Calculated properties

Calculations on In2SbF in P-6m2 (at 4 GPa) with LDA+SOC yield a theoretical band-gap energy of 0.00 eV.
Calculations on AlLuO3 in P-3m1 with MACE-MPA-0 (machine-learned potential) yield a formation enthalpy of -3.11 eV/atom.
With PBEsol, we obtain for Hg3SbAs in Cmme (pressure: 1.5 GPa) a mean atomic volume of 24.9 Å³ per atom.
With GFN1-xTB (tight binding), we obtain for NbWMo2Se8 in P3m1 (remark: without LO-TO splitting) a maximum zone-center phonon frequency (no LO-TO splitting) of 300 cm^-1.
With PET-OMAD-S+D3(BJ) (machine-learned potential), we obtain for In4AlP2Sb3 in R3m a Voigt–Reuss–Hill shear modulus of 20.16 GPa and a Hill Young's modulus EH of 53.73 GPa.
Calculations on Ba4Y2ScSbSe10 in Cm with PBEsol yield a harmonic mean of the directional hole effective masses of 1.849 m₀.
Calculations on WMoSe4 in Pmma (+3% biaxial strain in the (100) plane) with GFN1-xTB (tight binding) yield a mean atomic volume of 20.4 Å³ per atom.
With PBE, we obtain for zinc-blende AlP in F-43m a theoretical direct gap Eg,dir of 3.064 eV. Experiment gives it a smallest direct gap of 3.63 eV (zincblende, at zone centre, extrapolated to 0 K).
Calculations on gallium(III) antimonide (under biaxial strain of +1.5% in the (001) plane) with vdW-DF2 yield a min. optical phonon freq. at Γ (imag. as negative) of 177.2 cm^-1.
With PBEsol, we obtain for TiSn3S8 in R-3m (uniaxial [1-100] strain of -1%) a mean atomic volume of 22.1 Å³ per atom.
With WC, we obtain for a 2D slab of platinum disulphide (with the lattice vectors of PtSe2) an ionization energy of 6.23 eV.
Calculations on Cd2Zn2S3Se in P3m1 (+1.5% biaxial strain in the (0001) plane) with Stillinger-Weber (force field) (remark: without LO-TO splitting) yield a maximum zone-center phonon frequency (no LO-TO splitting) of 440 cm^-1.
With GFN1-xTB (tight binding), we obtain for 2H-WSe2 in P63/mmc (+3% biaxial strain in the (0001) plane) an energy difference ΔE with respect to the unstrained lattice of 20.29 meV/atom and an average in-plane stress (σxx + σyy)/2 (tensile > 0) of 5.463 GPa.
With PBEsol+D3, we obtain for B1 zinc monoxide a mean atomic volume of 9.4 Å³ per atom. Experiment gives ZnO (P63mc) a volume of 11.80 Å³/atom (diffraction).
With r²SCAN+rVV10, we obtain for a 2D slab of iron dichloride an E_vac − EF of 5.39 eV.
Calculations on tantalum(III) nitride in P6_3/mmc with optB88-vdW yield a density of states N(E) averaged over approximately EF ± 0.2 eV of 0.263 states/eV per atom, a Voigt–Reuss–Hill shear modulus of 203.7 GPa, a Hill Young's modulus EH of 506.5 GPa, a second-order elastic constant C11 of 527.0 GPa, a second-order elastic constant C12 of 271.3 GPa and a second-order elastic constant C13 of 143.3 GPa. When TaN (hexagonal) is measured, the Young's modulus is 590 GPa.